crystal, space group, case, functional, remark, result, measured
LaTh3Co2C4H2, "C2, #5", -, r²SCAN, -, bulk modulus B 131 GPa, -
CsMn2SbBr2, "Cmcm, #63", -, r²SCAN, -, atomic volume 34.9 Å³/atom, -
Ni7O8, "Fm-3m, #225", "gap: own, wavelength: 589, thickness: 500", "r2SCAN+U with independent particles and r2SCAN+U's gap, at long wavelengths", -, long-wavelength refractive index (IPA) 2.51; zero-frequency birefringence at the independent-particle level 0.001, -
Sc2ZrCoPd8, "P4/mmm, #123", -, r²SCAN, the magnetic order is undecided, net magnetic moment μ 0.15 μB per atom, -
CsPt2Al, "I-42d, #122", -, r²SCAN, -, atomic volume 27.3 Å³/atom, -
Mn2IrAl (111), "P4/mmm, #123", -, r²SCAN, -, E_surf 1.93 J m⁻², -
MnSi, "P4/mmm, #123", -, r²SCAN, -, "largest site-resolved magnetic moment 2.54 μ_B; saturation magnetic polarisation Js 0.00 T; absolute spin polarisation at the Fermi level 0.00 %; lowest energy among non-FM spin configurations, referenced to FM -79 meV per magnetic atom", "MnSi (B20, P213): ordered moment 0.4 μB (for Mn, approximate, low-temperature helical phase); MnSi (P213): saturation magnetisation 0.188 T (field-induced saturation, low temperature)"
FeCN3H6Se2, "P-1, #2", -, r2SCAN+rVV10, -, bulk modulus B 16 GPa, -
CuNbPtS4, I-4, (101) surface, r²SCAN, may be polar, E_surf 0.54 J m⁻², -
Mn3Si4O12, "P-1, #2", -, r2SCAN+U+rVV10, -, "largest site-resolved magnetic moment 4.19 μ_B; saturation magnetic polarisation Js 0.00 T; lowest energy among non-FM spin configurations, referenced to FM -40 meV per magnetic atom", -
SrCO3, "Cmcm, #63", -, HSE06, -, theoretical Eg (direct) 5.64 eV; theoretical band-gap energy (incl. SOC) 5.49 eV, -
Ga2SnTe, "R3m, #160", -, r2SCAN+rVV10, -, atomic volume 29.7 Å³/atom, -
ScInS2, R-3m, -, optB86b-vdW, -, theoretical E_gap 0.40 eV, -
Li2CoO3, "Fddd, #70", -, r2SCAN+U, -, mass density 4.22 g/cm^3; energy above the convex hull of competing phases -9 meV atom⁻¹, -
Sc2TiIr5B2, "P4/mbm, #127", -, r²SCAN, -, bulk modulus B 252 GPa, -
LiCaNb3O6, "P-6c2, #188", -, r²SCAN, -, atomic volume 11.5 Å³/atom, -
MnCoGe2, "P2_1/m, #11", -, r²SCAN, -, atomic volume 15.1 Å³/atom, -
PtCu2P2, "Cmmm, #65", -, r2SCAN+rVV10, -, formation energy per atom -0.06 eV per atom, -
CoPd3Zn4, "Im-3m, #229", no spin, r²SCAN, -, atomic volume 13.3 Å³/atom, -
BC3N, "P3m1, #156", -, r²SCAN, -, formation energy per atom -0.55 eV per atom, -
MgZn3Se4 (100), "Pmn2_1, #31", -, r²SCAN, -, E_surf 0.40 J m⁻², -
Ti3VNi2, "Fd-3m, #227", -, r²SCAN, the magnetic order is undecided, "largest site-resolved magnetic moment 0.55 μ_B; saturation magnetic polarisation Js 0.37 T; absolute spin polarisation at the Fermi level 30 %; lowest energy among non-FM spin configurations, referenced to FM 3 meV per magnetic atom", -
CoO, "C2/m, #12", -, r2SCAN+U, -, theoretical E_gap 2.23 eV, -
Co2TiSi, Pnma, (110) surface, r²SCAN, -, work function φ 4.77 eV, -
Ba3RuO5, P4/mmm, -, r²SCAN, -, "largest site-resolved magnetic moment 0.67 μ_B; saturation magnetic polarisation Js 0.00 T; lowest energy among non-FM spin configurations, referenced to FM -95 meV per magnetic atom", -
V4SiC3, "P6_3/mmc, #194", -, r²SCAN, -, bulk modulus B 253 GPa, -
La3Co4Ni11, "Cmmm, #65", -, "PBEsol+DMFT at 600 K with a fixed double counting, paramagnetic", -, paramagnetic DMFT band gap 0.0 eV; ratio of the DMFT effective mass to the band mass 2.01; coefficient of the T-linear electronic heat capacity per formula unit in DMFT 151.1 mJ/(mol K²); largest instantaneous local magnetic moment along one axis from DMFT 1.62 μ_B; largest screened local moment along one axis from paramagnetic DMFT 0.89 μ_B, -
ZrNb2N4, C2/c, no spin, r²SCAN, -, mass density 6.38 g/cm^3; cohesion energy 6.78 eV per atom; DOS(EF) 0.154 per eV per atom, -
Ba2Si5N8, "Pmn2_1, #31", -, "diffusion Monte Carlo on cohesion (with LDA's fixed nodes, against r2SCAN)", -, DMC correction to the cohesive energy 0.02 eV per atom, -
Cs2Mn4BeP4, "P-4m2, #115", -, r2SCAN+rVV10, -, "largest site-resolved magnetic moment 3.65 μ_B; saturation magnetic polarisation Js 0.00 T; absolute spin polarisation at the Fermi level 0.00 %; lowest energy among non-FM spin configurations, referenced to FM -464 meV per magnetic atom", -
BN, "F-43m, #216", -, r2SCAN+rVV10, -, atomic volume 5.9 Å³/atom, volume 5.91 Å³/atom (diffraction)
Fe2PdSb6, "P2_12_12, #18", -, r2SCAN+rVV10, -, atomic volume 21.3 Å³/atom, -